Computed values

Measurements on unstrained AuSn4 (Aea2) find a volume of 24.84 Å³/atom (diffraction). At the r²SCAN level, η-AuSn4 (No. 68) (+0.8% (001) biaxial strain) shows an atomic volume of 25.7 Å^3/atom.
According to SG4, Ta4CoSi (I422) has an atomic volume of 15.5 Å^3/atom.
As measured, unstrained Cu3PSe4 (Pmn21) has a volume of 20.39 Å³/atom (diffraction). At the r²SCAN level, Cu3PSe4 (copper selenophosphate) (No. 215) (-1% (001) biaxial strain) shows an atomic volume of 20.4 Å^3/atom.
According to GGA-PBEsol, NaRuF6 (No. 148) (remark: doubtful: it relaxed to a cell whose proportions differ from the given one's by over 8%) has an atomic volume of 16.7 Å^3/atom.
At the GGA-PBEsol level, SrBi2Al2O7 (No. 155) shows an atomic volume of 16.5 Å^3/atom.
According to r²SCAN, HfNbCAl (No. 186) has an atomic volume of 15.4 Å^3/atom.
According to r²SCAN+D3(BJ)-ATM, In4GaP5 (I-4) (-1.5% uniaxial strain along [100]) has an atomic volume of 24.2 Å^3/atom.
According to GGA-PBEsol, HfSn2O6 (P-31m) has an atomic volume of 12.1 Å^3/atom.
According to vdW-DF2, Zn3Te2Se (No. 71) has an atomic volume of 25.8 Å^3/atom.
At the GGA-PBEsol level, AuInSb2 (P4/mmm) shows an atomic volume of 24.3 Å^3/atom.
According to WC, MoRu2Ni (P-6m2) (at 3 GPa) has an atomic volume of 13.2 Å^3/atom.
According to rigid-ion Morse (force field), ordered Ge0.5Si0.5O2 (No. 65) has an atomic volume of 8.9 Å^3/atom.
In experiments on unstrained NiWO4 (P2/c), the volume is 10.65 Å³/atom (diffraction). According to r²SCAN+rVV10, NiWO4 (nickel tungstate) (No. 13) (+2% (001) biaxial strain) (remark: not the ground state) has an atomic volume of 10.8 Å^3/atom.
At the r²SCAN level, Ca2IrH5 (I4mm) shows an atomic volume of 11.8 Å^3/atom.
At the HSE level, WMoN (P4/nmm) shows an atomic volume of 11.8 Å^3/atom.
At the r²SCAN level, SrAl2S4 (I422) shows an atomic volume of 23.6 Å^3/atom.